When a (001) slab of rock-salt hafnium carbide (9.3 Å thick film) is calculated with GGA-PBE, the DOS near EF (about ±0.2 eV) is 0.154 states/eV per atom.
When an ultrathin sheet of SnGeS4 (P2/m, #10) (3-layer slab) is calculated with PBE0@PBE, the conduction band minimum below the vacuum level is 5.1 eV.
When a (110) slab of rock-salt strontium sulfide (Fm-3m, #225) (8.6 Å thick film) is calculated with PBE0@PBE, the calculated direct gap Eg,dir is 3.864 eV. In the lab, bulk SrS (NaCl structure, Fm-3m) shows a smallest direct gap of 4.83 eV (2 K, at X).
We ran LDA on a (110) slab of β-silicon carbide (H-terminated 9.3 Å slab) and found that its conduction band minimum below the vacuum level is 3.3 eV.
We ran r²SCAN on Co3NiSi8 (Pm-3m, #221) (remark: doubtful) and found that its DOS near EF (about ±0.4 eV) is 0.272 states/eV per atom.
When a (100) slab of GaAl (Cmmm, #65) (18.2 Å thick film) is calculated with BLYP, the workfunction is 3.6 eV.
When the (11-20) surface of Rb2PdC2 (P-3m1) (8.0 Å film) is calculated with GGA-PBEsol, the calculated direct gap Eg,dir is 1.035 eV. In the lab, bulk Rb2PdC2 (P-3m1) shows a smallest direct gap of 2.77 eV (powder, diffuse reflectance).
When neutral phosphorus on the indium site (PIn) in InAlPAs (R3m, #160) (relative to the pure elements, supercell of 28 atoms) is calculated with r²SCAN (remark: doubtful: it includes the strain energy of another functional's geometry), the ΔEf is 2.1 eV.
When a (10-10) thin film of SnCu (thickness: approx. 7 Å) is calculated with GGA-PBEsol, the workfunction is 4.3 eV.
We ran rSCAN on Cu3TaSeS3 (R3m, #160) and found that its electron effective mass m* is 1.17 m0.
When a niobium-for-titanium substitution (NbTi) (site 2 of 2) in Ti2HfCN2 (Imm2, #44) (substituted fraction x = 1/10) is calculated with r2SCAN+rVV10, the DOS near EF (about ±0.4 eV) is 0.339 states/eV per atom.
When Hf2RuNi (Fm-3m, #225) is calculated with GGA-PBE, the volume per atom is 17 A^3/atom.
When Sc2YAlSi4O14 (C2, #5) is calculated with MS2 (remark: doubtful), the electron effective mass m* is 5.62 m0.
When the (001) surface of Cu2Ni3Sn2 (C2/m) (9.7 Å film) is calculated with LDA, the calculated Eg is 0.0 eV.
We ran PBEsol+D3(BJ) on a selenium-for-arsenic substitution (SeAs) in aluminum arsenide (I-4m2, #119) (-1% (001) epitaxial strain, dopant fraction 1/27) (remark: doubtful: it includes the strain energy of another functional's geometry) and found that its substitutional energy is 0.2 eV.
We ran GGA-PBEsol on the (11-20) surface of TiW2 (P-3m1) (8.9 Å film) and found that its average nearest-neighbor distance ⟨dNN⟩ is 2.625 Å, its film thickness measured between the outermost atomic centers is 6.731 Å and its shortest interatomic contact is 2.592 Å.
We ran PBE+D4 on a (11-20) thin film of In2PSb (roughly 9 Å in thickness, corresponding to a {110} face of the cubic parent) and found that its calculated direct gap Eg,dir is 0.851 eV.
When a nitrogen-for-oxygen substitution (NO) (5-fold site) in SRO (Imma, #74) (substituted fraction x = 1/18) is calculated with r2SCAN+D3(BJ)-ATM (remark: doubtful: it includes the strain energy of another functional's geometry), the substitutional energy is 2.7 eV.
We ran GGA-PBE on a (010) slab of ZrTiN2O (Cc, #9) (8.1 Å thick film) and found that its calculated direct gap Eg,dir is 1.773 eV.
We ran r²SCAN on the (010) surface of PtPdGeSi (P21/m) (7.2 Å film) and found that its workfunction is 4.8 eV.
When a (010) slab of In2ScAlN4 (Cm, #8) (8.6 Å thick film) is calculated with GGA-PBE, the average nearest-neighbor distance ⟨dNN⟩ is 1.982 Å, the film thickness measured between the outermost atomic centers is 7.145 Å and the shortest interatomic contact is 1.818 Å.
When MnCoAlSi (F-43m, #216) is calculated with GGA-PBE (remark: without LO-TO splitting), the highest phonon wavenumber at q = 0 (without LO–TO splitting) is 369 cm-1.
When a (111) slab of L12 Pt3Zn (6.7 Å thick film) is calculated with optB88-vdW, the DOS near EF (about ±0.2 eV) is 0.942 states/eV per atom.
When a (11-20) slab of LuRuS2 (R-3m, #166) (5.8 Å thick film) is calculated with GGA-PBE, the DOS near EF (about ±0.2 eV) is 0.646 states/eV per atom.
We ran GGA-PBE on a (110) slab of zinc-blende SiGe (H-terminated 5.9 Å slab) and found that its ionization potential (IP) is 4.5 eV.
When a (010) slab of IrPtGeSi (Pmc2_1, #26) (12.2 Å thick film) is calculated with GGA-PBE, the workfunction is 4.9 eV.
We ran PET-OMat-S (machine-learned potential) on a neutral aluminum monovacancy (VAl) (next to 2 Al, 2 Ga and 8 Ti) in Ti4GaAl3 (Cmmm, #65) (relative to the pure elements, supercell of 32 atoms) and found that its ΔEf is 2.4 eV.
We ran HSE06+D3(BJ)-ATM on a neutral arsenic monovacancy (VAs) (site 2 of 4) in GaAl5As6 (Pmm2, #25) (24-atom supercell) and found that its calculated widest band gap in the vicinity of the Fermi level is 0.619 eV and its calculated highest occupied to lowest unoccupied eigenvalue gap is 0.000 eV.
When an antimony-for-tellurium substitution (SbTe) (next to 3 Cd and 3 Mg) in CdMg4SeTe4 (R-3m, #166) (substituted fraction x = 1/12) is calculated with r²SCAN, the cell parameter a is 4.139 Å, the c-axis lattice parameter is 51.58 Å, the mean dopant–neighbour distance over the 6 closest atoms is 2.969 Å and the relative change in volume per atom is -0.161 %.
When Sn3S4Se2 (C2/m, #12) is calculated with PBE+D3(BJ), the average interlayer spacing is 5.906 Å.
We ran HSE06+D4 on the (11-20) surface of Hg4ZnS5 (R3m) (8.3 Å film) and found that its calculated Eg is 1.7 eV.
We ran PET-MAD-S 1.6 (machine-learned potential) on Ta3Mo2C5 (Immm, #71) and found that its volume per atom is 11 A^3/atom.